We ran HSE06 hybrid DFT on the (100) surface of D022 TaNi3 (I4/mmm) (3.6 Å film) (remark: doubtful: it includes the strain energy of another functional's geometry) and found that its surface energy is 2.88 J m-2.

We ran r2SCAN meta-GGA on HgCr2O4 (#227) and found that its largest on-site spin moment is 2.919 Bohr magnetons. Experimentally, it has an ordered moment of 1.74 μB (for Cr, assuming a single magnetic phase, at a low temperature, by neutron diffraction, on a polycrystal).

We ran HSE06 hybrid DFT on Y4Zn3Al (Pmmm) and found that its electronic density of states near the Fermi level (within about 0.4 eV) is 0.577 states/eV per atom.

When K2PdS2 (#36) is calculated with TASK (remark: doubtful), the average electron effective mass is 1.01 m_e.